First-principles data

At the r²SCAN+rVV10 level, pyrite-type MnTe$_2$ shows a volume of 27.4 Å³ per atom. Measurements on it find a volume of 27.89 Å³/atom (diffraction).

According to DFT-PBEsol, AgTaO3 (space group R3c) has an energy of formation of -2.02 eV per atom.

At the DD-r²SCANH with spin-orbit coupling level, gamma-CuI (space group F-43m) (on the r2SCAN+rVV10 structure) shows a computed least direct gap of 2.91 eV. Measurements on it find a band gap of 2.95 eV (sphalerite, 298 K, direct).

According to DFT-HSE06, chalcopyrite CuInS2 (space group I-42d) has a volume of 21.6 Å³ per atom. Experimentally, it has a volume of 21.04 Å³/atom (diffraction).

At the DFT-PBEsol level, wulfenite (PbMoO$_4$) (space group I4$_1$/a) shows a lattice constant a of 5.431 Å and a lattice constant c of 11.992 Å. Experimentally, it has a = 5.435, c = 12.11 Å (wulfenite).

At the AM05 level, defect chalcopyrite HgIn$_2$Se$_4$ shows a lattice constant a of 5.917 Å and a lattice constant c of 11.641 Å. As measured, it has a = 5.764, c = 11.8 Å.

At the DFT-PBEsol level, willemite-type Zn$_2$GeO$_4$ shows an energy of formation of -1.60 eV per atom.

According to SCAN, CuSe$_3$Br (space group Pmna) has a bulk modulus of 22 GPa.

At the AM05 level, TiN shows a net moment of 0.00 μB per atom.

At the HSE06+D3 level, Bi2Hg3S2Cl8 (space group C2/m) shows a volume of 26.1 Å³ per atom. In experiments on Bi2Hg3S2Cl8 (C2/m), the volume is 26.40 Å³/atom (293 K, diffraction).

According to r²SCAN+D3, SrFe$_2$As$_2$ (space group I4/mmm) has an energy of formation of -0.66 eV per atom.

According to r²SCAN with independent particles and HSE06's gap, where absorption reaches 1 per μm, stannite Cu$_2$CoSnS$_4$ (on the r2SCAN structure) has a computed optical gap of 1.58 eV.